DFT results

Mg4Au3Ga(110) slab (No. 123), 11.6 Å film
functional: HSE06 hybrid DFT
calculated energy gap: 0.00 eV

BaAg3In, (100) film, about 8 Å thick
functional: HSE06 hybrid DFT
calculated energy gap: 0.00 eV

face-centered tetragonal In
functional: AM05
calculated energy gap: 0.00 eV
experimental value: band gap 0 eV (a metal, no gap)

Sc2Te3(010) slab (No. 71), 17.3 Å film
functional: HSE06 hybrid DFT
calculated energy gap: 1.02 eV

HfTa2Se6 (No. 12), sheet, 2 layers
functional: HISS
calculated energy gap: 0.00 eV

Au8In(100) slab (No. 12), 8.6 Å film
functional: DFT-LDA
calculated energy gap: 0.00 eV

YHBrI (P63mc)
functional: optB88-vdW
calculated energy gap: 3.23 eV

Pb5MgSe3S3 (No. 123)
functional: HSE06 hybrid DFT
calculated energy gap: 0.84 eV

PdAg2 (I4/mmm), (001) surface, 5.9 Å film
functional: r2SCAN meta-GGA
calculated energy gap: 0.00 eV

Pd8AuSn2(001) slab (No. 12), 12.1 Å film
functional: HSE06 hybrid DFT
calculated energy gap: 0.00 eV

CaCuAs (No. 187)
functional: HSE06 hybrid DFT
calculated energy gap: 0.00 eV

YbNiAl (No. 189)
functional: HSE06 hybrid DFT
calculated energy gap: 0.00 eV

Ti6CoCu5(010) slab (No. 35), 12.9 Å film
functional: HSE06 hybrid DFT
calculated energy gap: 0.00 eV

K2Al2Se3S (No. 1)
functional: HSE06 hybrid DFT
calculated energy gap: 3.90 eV

Sn4GeS5Se5 (Cm), sheet, 1 layer
functional: HSE06+D3
calculated energy gap: 1.50 eV

SrTiF6, (110) film, about 9 Å thick (on the ordered crystal's own axes)
functional: DFT (PBEsol)
calculated energy gap: 3.12 eV

Mo2SSe2Te (No. 8), sheet, 2 layers
functional: rVV10
calculated energy gap: 0.96 eV

ZrCoSi(001) slab (No. 62), 7.0 Å film
functional: DFT (PBEsol)
calculated energy gap: 0.00 eV

Mg3Zn3S5Se(010) slab (No. 8), 17.7 Å film
functional: HSE12
calculated energy gap: 4.02 eV

Li2Ga2S2TeSe (No. 1)
functional: HSE06 hybrid DFT
calculated energy gap: 3.26 eV

SiTe (No. 164), sheet, 4 layers
functional: r2SCAN meta-GGA
calculated energy gap: 0.00 eV
experimental value: bulk SiTe (amorphous): optical gap 1.24 eV (mobility edge to mobility edge transition, pump-probe reflectivity)

Sr2NH (No. 166)
functional: HSE06 hybrid DFT
calculated energy gap: 2.72 eV

LaRu2GeSi (I4mm), (100) surface, 8.5 Å film
functional: r2SCAN meta-GGA
calculated energy gap: 0.00 eV

ZrTi5 (No. 189)
functional: DFT-LDA
calculated energy gap: 0.00 eV

RhCo2Al3(110) slab (No. 123), 4.1 Å film
functional: HSEsol
calculated energy gap: 0.00 eV

TaOsSb(110) slab (No. 216), 13.1 Å film
functional: r2SCAN+SOC
calculated energy gap: 0.00 eV

Ru2Ir2CuAl3(11-20) slab (No. 166), 4.2 Å film
functional: HSE06 hybrid DFT
calculated energy gap: 0.00 eV

Zr6CuTe2 (P-62m), (10-10) surface, 19.7 Å film
functional: optPBE-vdW
calculated energy gap: 0.00 eV

MgIrGe (No. 189)
functional: OFR2
calculated energy gap: 0.00 eV

Ca2CrN3(100) slab (No. 2), 4.7 Å film
functional: HISS
calculated energy gap: 2.25 eV

IrRh2NiAl4 (No. 38)
functional: r2SCAN meta-GGA
calculated energy gap: 0.00 eV

SrAc2S2H4(100) slab (No. 139), 8.3 Å film
functional: HSEsol
calculated energy gap: 2.37 eV